First-principles data

compound, space group, case, theory, remark, result, measured
CsCl-type RhMg, Pm-3m, (210) facet, DFT (r2SCAN), -, surface energy 1.91 J/m², -
HgBa, Pm-3m, -, DFT-PBE, -, calculated band gap Eg 0.00 eV, "band gap = 0 eV (CsCl type, a metal, no gap)"
GaAs, -, -, r²SCAN+rVV10, -, net magnetization 0.00 μB per atom, -
NiThSb, F-43m, -, DFT (r2SCAN), -, V/N 23.3 Å³/atom, -
LiAlSi2N4, I-4, (103) surface, DFT (r2SCAN), may be polar, surface energy 2.88 J/m², -
Al4YEu, F-43m, -, DFT-PBEsol, -, Hubbard-I f-to-conduction-band excitation energy 0.0 eV, -
NbCuO3, C2/m, -, DFT (r2SCAN), -, crystal density 4.93 g/cm3; energy relative to the most stable decomposition products 32 meV per atom; E_coh per atom 5.91 eV per atom, -
"AlN with 40% GaN, doped with 10^15 cm⁻³ Mg, grown at 800 °C with anion share 1", -, -, VASP (PBEsol with hybrid band edges), -, thermal ionisation energy of the acceptor 0.943 eV, -
Y2O2S, P63/mmc, -, DFT (r2SCAN), -, V/N 16.5 Å³/atom, -
TaTeF2, Immm, -, HSE06+D3, -, calculated band gap Eg 1.41 eV, -
"VV⁰ with Sn at a back site in 3C-SiC strained by (−2%, −0.5%, −1.25%)", -, -, VASP (PBE), -, axial zero-field splitting (ZFS) constant D 1673 MHz; transverse zero-field splitting E 26.8 MHz, -
h-BN, P63/mmc, -, DD-r²SCANH, -, excess of the smallest direct bandgap over the fundamental bandgap at the DD-r2SCANH level 0.53 eV, -
LaPt2Al2, I4/mmm, -, DFT (r2SCAN), -, crystal density 9.83 g/cm3; energy relative to the most stable decomposition products -33 meV per atom; E_coh per atom 5.70 eV per atom; N(EF) 0.62 per eV per atom, -
Al2Zr5Si, Cmcm, -, DFT (r2SCAN), -, calculated band gap Eg 0.00 eV, -
Pt4LaB4, P42/n, -, DFT (r2SCAN), -, formation energy -0.56 eV per atom, -
KBr, P63/mmc, -, DFT (r2SCAN), -, calculated band gap Eg 4.99 eV, KBr (Fm-3m): band gap = 7.4 eV